Calculated properties

compound & space group & system & theory & theoretical bandgap energy [eV] & expt. \\
\hline
HfNbTiN3 & P312 & - & r2SCAN+rVV10 & 0.00 & - \\
silver thiophosphate (Ag$_{3}$PS$_{4}$) & Pmn2$_{1}$ & -1% (100) biaxial strain & HISS & 2.90 & unstrained Ag3PS4 (Pmn21): optical gap = 2.43 eV (at room temperature, by diffuse reflectance) \\
Ti$_{2}$TaNbGe$_{2}$ & P-4m2 & at the lattice parameters of Sc$_{2}$TaNbGe$_{2}$ & HSE06 & 0.00 & - \\
Ag4SnSb & P4/mmm & +1.5% biaxial strain in the (110) plane & OFR2 & 0.00 & - \\
zinc metatitanate (ZnTiO$_{3}$) & P-1 & -1% (001) biaxial strain & PBEsol & 3.23 & unstrained ZnTiO3 (R-3): band gap = 3.06 eV \\
Sc$_{2}$ZrAlC & P4/mmm & - & r2SCAN & 0.00 & - \\
Mg$_{3}$PtAl$_{3}$Ge$_{2}$ & P-62m & - & HSE06 & 0.00 & - \\
YNiP$_{2}$ & I-4m2 & - & LDA (VWN) & 0.00 & - \\
Sc$_{2}$SnSiO$_{7}$ & Cm & - & HLE16 & 4.44 & - \\
Zr$_{6}$Zn$_{2}$P & P-62m & - & PBEsol & 0.00 & - \\
ordered Si$_{0.5}$Ge$_{0.5}$ & P-3m1 & -0.75% (0001) biaxial strain & M05 & 1.70 & Si0.5Ge0.5 (alloy, amorphous): optical gap = 1.45 eV (film, hydrogenated a-Si,Ge:H, about 50 at.% Ge, glow discharge, Tauc plot) \\
calcium hafnate (CaHfO$_{3}$) & R-3 & - & LDA & 4.98 & - \\